DFT results

r²SCAN+rVV10 predicts that ZnSi2O5 [Cmme] has a ρ_calc of 2.87 g/cm3, a decomposition energy ΔEd (compound minus competing phases) of 49 meV/atom and a cohesive energy of the solid of 5.87 eV/atom. r²SCAN gives the (10-12) surface of MnIr4Ga [P-6m2] a specific surface energy of 2.1 J/m2. r²SCAN+U predicts that Fe3GaO6 [Ia-3] has a cell volume per atom of 10 Å³/atom. HSE06 predicts that barium orthoarsenate [R-3m] has a cell volume per atom of 16 Å³/atom. Measurements on Ba3(AsO4)2 (R-3m) find a volume of 15.63 Å³/atom (diffraction). r²SCAN+U predicts that InCrO3 [R3c] has a maximum local magnetic moment of 2.46 Bohr magnetons, a saturation magnetisation μ_0M_s of 0.63 T and an energy by which FM order is favored over the best competing order of 0.5 meV per magnetic atom. As measured, InCrO3 (Pnma) has an ordered moment of 2.5 μB (for Cr, 1.5 K, neutron powder diffraction). r²SCAN+U gives ZnNi2ZrO5 [P21/c] a net magnetic moment μ of 0.0 μ_B/atom. r²SCAN gives Ta5CN4 [P-6m2] a cell volume per atom of 11 Å³/atom. r²SCAN gives MnFeHfN3 [Cmc2_1] a ΔEf of -0.9 eV/atom.